DFT results

Formula; Space group; System; Functional; Cell volume per atom [Å³ per atom]; measured
Y5Ge4Se14; C2/m; -; r²SCAN+rVV10; 27.6; -
Sr4Ru7Sb8; C2/m; -; DFT-r2SCAN; 23.6; -
Li3NbSe4; Pmn21; -; r²SCAN+rVV10; 24.9; -
A15 Nb3Te; -; -; DFT-r2SCAN; 18.3; -
CuSb; P21/m; -; DFT-r2SCAN; 21.5; -
Sc2Hf3N6; R-3m; -; r²SCAN+rVV10; 11.4; -
Ti8NiIn3B12; P-3; -; DFT-r2SCAN; 11.0; -
HgBe3Te4; P-4m2; -; r²SCAN+rVV10; 25.2; -
CuInZr2S6; P-1; -; r²SCAN+rVV10; 21.6; -
Li13CuZr7N14; P3; -; DFT-r2SCAN; 10.1; -
Li4ZnTeO6; Fddd; -; DFT-HSE06; 9.1; -
Pb2Y15In15O48; P1; -; r²SCANh; 13.0; -
YbGaAlSe2S2; P4; -; DFT-r2SCAN; 23.2; -
LiCu6O8; Pc; -; DFT-r2SCAN; 10.6; -
CsKAgNbS4; Fdd2; -; r²SCAN+rVV10; 42.3; -
Ta3N2; R-3c; -; DFT-r2SCAN; 12.3; -
RbLa4InTe4; P2/m; -; DFT-PBEsol; 35.5; -
Ti2CO; Fd-3m; -; DFT-r2SCAN; 10.0; -
CaAl2Si2-type BaMg2As2; P-3m1; -; DFT-r2SCAN; 27.0; -
Bi7Ta3O18; C2/m; -; DFT-r2SCAN; 14.6; volume 14.47 Å³/atom (293 K, diffraction)
In7HfGe7BO28; P1; no spin; DFT-r2SCAN; 12.5; -
K2FeGeSi2O9; P21/m; -; r²SCAN+U; 13.1; -
CoGe4As2; P-3m1; -; DFT-r2SCAN; 17.9; -
(H3O)PbFe5(HSO4)6(SO4)6; P1; -; r²SCAN+U+rVV10; 11.9; -